Calculated properties

When HfZrCl₈ (space group P2) (+1% (100) biaxial strain) is calculated with DFT (LDA), the mean atomic volume is 25 Å³/atom.

When Ba₄Y₂ScSbSe₁₀ (space group Cm) is calculated with DFT (LDA), the theoretical Eg^dir is 1.254 eV.

When silica (SiO₂) (space group P6₂22) (+1.6% (101̄0) biaxial strain) is calculated with DFT (PBE), the average in-plane normal stress (+ tensile, − compressive) is 3.314 GPa.

When CaTiNP (space group R3m) is calculated with PET-OMAD-S (machine-learned potential), the second-order elastic constant C44 is 99.42 GPa, the isotropic Poisson ratio (VRH) is 0.291, the longitudinal wave velocity of the polycrystalline aggregate is 7.343 km/s, the polycrystalline transverse sound velocity is 3.984 km/s and the Debye temperature (elastic) is 543.5 K.

We ran PBE+D3(BJ) on GaAlSeS (space group P3m1) and found that its cell parameter a is 3.658 Å, its unit-cell parameter c is 15.84 Å, its mass density is 3.758 g/cm³, its mean NN distance is 2.395 Å, its minimum distance from Se to its nearest neighbors is 2.433 Å and its longest Se–neighbour distance in the first coordination sphere is 2.445 Å.

We ran PET-OMat-S (machine-learned potential) on YSc₄N₅ (space group Immm) (-1.5% (001) biaxial strain) and found that its strain-induced change in total energy is 7.393 meV atom⁻¹ and its average in-plane normal stress (+ tensile, − compressive) is -6.637 GPa.

When unstrained CdSe (α, P63mc) is measured, the band gap is 1.74 eV (298 K). When wurtzite CdSe (space group P63mc) (+1.6% biaxial strain in the (11-20) plane, other dimensions held) is calculated with DFT (PBEsol), the theoretical VBM–CBM gap is 0.4 eV.

We ran MACE-MPA-0 (machine-learned potential) on CoPdNi₂ (space group R3m) (remark: without LO-TO splitting) and found that its ω_max(Γ) is 261 cm⁻¹.

When beta-molybdenum digermanide (space group I4/mmm) (+1% (001) biaxial strain) is calculated with PET-MAD-S 1.6 (machine-learned potential) (remark: without LO-TO splitting), the ω_max(Γ) is 253 cm⁻¹.

When AlB₅N₆ (space group Amm2) is calculated with PBE+D3(BJ), the mean atomic volume is 10 Å³/atom.

We ran DFT (PBEsol) on CuAl (space group Pm3̄m) and found that its density of electronic states g(E) within roughly 0.2 eV on either side of the Fermi level is 0.317 states/eV per atom, its Fermi velocity averaged over the Fermi surface is 8.483 10⁵ m/s, its intraband plasma frequency ωp (isotropic average) is 7.473 eV and its ρ × λ (directional average) is 9.215 10⁻¹⁶ Ω m².

We ran DFT (PBE) on CdZn₅S₄Se₂ (space group P3m1) (remark: doubtful) and found that its direction-averaged optical dielectric constant is 6.458 and its directionally averaged long-wavelength refractive index is 2.541.

When KSc₃VP₄ (space group P4̄3m) (-2.4% (001) biaxial strain) is calculated with DFT (PBEsol), the mean atomic volume is 26 Å³/atom.

When IrCo₃Si₄ (space group R3) (+1.5% shear deformation between [0001] and [11̄00]) is calculated with hybrid DFT (HSE06) (remark: doubtful: the step to a band edge, which was taken from another method's bands, may not hold here), the theoretical VBM–CBM gap is 0.2 eV.

We ran HSEsol on ZrSiC2 (space group P63mc) (-1.2% biaxial strain in the (0001) plane) and found that its theoretical VBM–CBM gap is 1.4 eV.

When KI (Fm-3m) is measured, the bulk modulus is 12.2 GPa. When rock-salt potassium iodide is calculated with DFT (LDA), the K0 is 16 GPa.

When ZrTiSi2 (space group P21/m) (+0.8% biaxial strain in the (001) plane) is calculated with DFT (PBE), the mean atomic volume is 17 Å³/atom.

We ran PET-OMAD-S (machine-learned potential) on B2 ruthenium monosilicide and found that its Hill-averaged shear modulus GH is 113.6 GPa, its E_VRH is 295.8 GPa, its second-order elastic constant C11 is 455.3 GPa, its second-order elastic constant C12 is 146.8 GPa, its second-order elastic constant C44 is 92.35 GPa and its isotropic Poisson ratio (VRH) is 0.302.

When Sn₂GeSi₃N₈ (space group Pm) (-1.2% axial strain in the [001] direction) is calculated with SevenNet-0 (machine-learned potential), the strain-induced change in total energy is 0.870 meV atom⁻¹ and the uniaxial normal stress (compression negative) is -1.715 GPa.

When SiGe (space group Pm) is calculated with GFN1-xTB (tight binding), the K0 is 77 GPa.

We ran DFT (r2SCAN) on In3AlB2N6 (space group P31m) and found that its effective mass of electrons is 0.20 mₑ.

When HfVO₄ (space group P4̄m2) is calculated with DFT (PBE) (remark: without LO-TO splitting), the ω_max(Γ) is 683 cm⁻¹.

When GaAl₂As₃ (space group Imm2) (+2% (001) biaxial strain) is calculated with PBE+D3(BJ), the theoretical VBM–CBM gap is 1.1 eV.

When aluminum chloride (AlCl₃) (space group C2/m) (+1.2% (001) biaxial strain) is calculated with DFT (LDA) (remark: doubtful), the effective mass of electrons is 1.10 mₑ.

We ran revPBE on VNbMo₂ (space group P2/m) and found that its density of electronic states g(E) within roughly 0.2 eV on either side of the Fermi level is 0.788 states/eV per atom and its Fermi velocity averaged over the Fermi surface is 4.921 10⁵ m/s.

We ran DFT (r2SCAN) on SnSi₃Ge₄ (space group Cm) (-1.5% (100) biaxial strain) and found that its cell parameter a is 14.98 Å, its lattice parameter b is 3.940 Å, its unit-cell parameter c is 6.847 Å, its mass density is 4.558 g/cm³, its mean NN distance is 2.411 Å and its minimum distance from Ge to its nearest neighbors is 2.391 Å.

We ran PET-OMat-S (machine-learned potential) on TiMoAl₄ (space group Amm2) and found that its formation energy from the elements is -0.3 eV atom⁻¹.

We ran SevenNet-l3i5 (machine-learned potential) on CSiO₄ (space group F4̄3m) (remark: without LO-TO splitting) and found that its ω_max(Γ) is 1294 cm⁻¹.

We ran DFT (r2SCAN) on CrTi2VC4 (space group C2/m) and found that its cell parameter a is 9.909 Å, its lattice parameter b is 2.970 Å, its unit-cell parameter c is 5.149 Å, its mass density is 5.488 g/cm³, its mean NN distance is 2.088 Å and its conventional unit cell angle β is 99.84 °.

As measured, unstrained Nb2O5 (C2/c) has a volume of 11.91 Å³/atom (diffraction). We ran DFT (PBEsol) on B-Nb2O5 (space group C2/c) (-1.5% uniaxial strain along [100]) and found that its mean atomic volume is 12 Å³/atom.

We ran DFT (r2SCAN) on B2 TiRu (space group Pm-3m) (-1.2% uniaxial strain along [110]) and found that its density of electronic states g(E) within roughly 0.2 eV on either side of the Fermi level is 0.223 states/eV per atom, its Fermi velocity averaged over the Fermi surface is 7.498 10⁵ m/s, its strain-induced change in total energy is 1.988 meV atom⁻¹ and its uniaxial normal stress (compression negative) is -3.264 GPa.

We ran DFT (PBEsol) on BaSrNCl (space group R3m) and found that its formation energy from the elements is -1.5 eV atom⁻¹.